How well do first-principles methods describe orthorhombic AgInS2?

Volume: calculated: r²SCAN+rVV10 24.27 Å³/atom; PET-MAD-S 1.6+D3(BJ) (machine-learned potential) 24.21 Å³/atom; SevenNet-l3i5 (machine-learned potential) 25.36 Å³/atom; DFT (PBE) 25.28 Å³/atom; hybrid DFT (HSE06) 24.83 Å³/atom; PET-MAD-S 1.6 (machine-learned potential) 24.65 Å³/atom; DFT (PBEsol) 23.86 Å³/atom; PET-OMat-S (machine-learned potential) 25.26 Å³/atom; MACE-MPA-0 (machine-learned potential) 25.45 Å³/atom; r²SCAN+D4 24.35 Å³/atom; HSEsol 23.88 Å³/atom; DFT (r2SCAN) 24.65 Å³/atom | experiment: 24.22 Å³/atom (diffraction)
Band gap: calculated: DFT (PBEsol) 0.39 eV; DFT (PBE) 0.46 eV; DFT (r2SCAN) 0.97 eV; PW91 0.56 eV; DFT (LDA) 0.32 eV; an optimally tuned hybrid with spin-orbit coupling 1.91 eV; HSEsol 1.54 eV; DD-RSH-CAM with spin-orbit coupling 2.10 eV; evGW0 1.81 eV; RS-DDH 1.46 eV; DD-r²SCANH with spin-orbit coupling 1.91 eV; mTASK 1.86 eV; HSE12s 1.82 eV; hybrid DFT (HSE06) 1.65 eV | experiment: 1.98 eV (300 K, polarized electroreflectance); 1.96 eV (orthorhombic, single crystal); 2.01 eV (10 K, photoluminescence); 1.94 eV (powder, diffuse reflectance)